DFT results

## Ba2LaPdO6 (Fm-3m)
MACE-MPA-0 (machine-learned potential) results
remark: without LO-TO splitting
highest phonon wavenumber at q = 0 (without LO–TO splitting): 603 1/cm

## indium vanadium oxide (InVO₂) (#166), +3% shear strain between [0001] and [1-100]
HSE03 results
calculated VBM–CBM gap: 0.00 eV

## SrGa2S4 (I422)
rev-vdW-DF2 results
orientationally averaged effective hole mass (harmonic average): 0.855 m_e

## Y₂ZrNiCu₂Al₃ (#38)
vdW-DF3-opt2 results
N(E) within ~0.2 eV of EF: 0.784 states/eV per atom

## rhombohedral BaTiO3 (R3m), +1.5% uniaxial strain along [11-20]
evGW0@r2SCAN results
calculated smallest direct gap: 4.667 eV
measured: unstrained BaTiO3 (tetragonal, P4mm): smallest direct gap = 3.05 eV (single crystal, 298 K, from k^2 extrapolation, optical absorption edge)

## SnMoS₃Te (#156)
PBEsol+DMFT results
calculated VBM–CBM gap: 0.00 eV

## ordered Al₀.₇₅Ga₀.₂₅P₀.₅Sb₀.₅ (#6)
DFT-LDA results
remark: doubtful
average electron effective mass: 0.37 m_e

## NaO₂F₂ (#12)
HSE06 hybrid DFT results
formation enthalpy: -0.81 eV atom⁻¹

## calcium lanthanum tin oxide (CaLa₂SnO₆) (#146)
DFT (PBEsol) results
bulk modulus: 106 GPa

## Co2AlNi2 (C2/m)
SevenNet-0 (machine-learned potential) results
remark: without LO-TO splitting
highest phonon wavenumber at q = 0 (without LO–TO splitting): 319 1/cm

## strontium zirconium oxide (SrZrO₃) (#194)
N12-SX results
calculated VBM–CBM gap: 5.13 eV

## Pd (#225), +2.4% uniaxial strain along [110]
rSCAN results
V/N: 15.0 Å³/atom
measured: unstrained Pd (Fm-3m): volume = 14.71 Å³/atom (diffraction)

## tetragonal BiOBr
PBEsol+U results
remark: without LO-TO splitting
highest phonon wavenumber at q = 0 (without LO–TO splitting): 461 1/cm

## Zn3CdS4 (Amm2)
r2SCAN meta-GGA results
minimum optical phonon frequency ω_min at the Γ point (imaginary modes negative): 24.98 1/cm

## chalcopyrite CuGaSe₂
PBE0 results
calculated VBM–CBM gap: 1.97 eV
measured: band gap = 1.66 eV (bulk sample grown by CVD)

## CsRb₃AuI₂Cl (#6)
r2SCAN meta-GGA results
maximum phonon frequency at Γ (simulation cell): 107.3 1/cm
formation energy referenced to the P2/m phases of Rb₄AuI₂Cl and Cs₄AuI₂Cl: 2.717 meV atom⁻¹

## ilmenite NiTiO₃ (#148), +4.5% uniaxial strain along [1-100], other dimensions held
r2SCAN meta-GGA results
remark: not the ground state
largest on-site spin moment: 1.670 μB
energy relative to the unstrained structure: 20.85 meV atom⁻¹
σ_uniaxial (tensile > 0): 14.32 GPa
measured: unstrained NiTiO3 (trigonal, R-3): ordered moment = 2.2 μB (for Ni, 4.2 K)

## ordered Ga₀.₈₇₅Al₀.₁₂₅As₀.₈₇₅Sb₀.₁₂₅ (#160)
PET-MAD-S 1.6+D3(BJ) (machine-learned potential) results
bulk modulus: 64 GPa

## KSr₂O₆I (#148)
vdW-DF3-opt2 results
orientationally averaged effective hole mass (harmonic average): 2.672 m_e

## FeGa₂ intermetallic (#225)
DFT (PBEsol) results
remark: not the ground state; doubtful
formation enthalpy: 0.04 eV atom⁻¹

## MgCu₂GeTe₃Se (#8)
revTPSS results
remark: doubtful: it includes the strain energy of another functional's geometry
formation enthalpy: -0.26 eV atom⁻¹

## KAlSbH (#160), +2% biaxial strain in the (0001) plane
r2SCAN meta-GGA results
energy relative to the unstrained structure: 5.523 meV atom⁻¹
mean biaxial stress (tension positive): 1.634 GPa

## barium arsenide (BaAs) (#189), on the lattice of BaSb
r2SCAN meta-GGA results
⟨dNN⟩: 3.019 angstrom
average As-site bond length (first coordination sphere): 2.593 angstrom

## lithium nitride (LiN₃) (#166)
DFT-LDA results
remark: doubtful
orientationally averaged effective hole mass (harmonic average): 1.902 m_e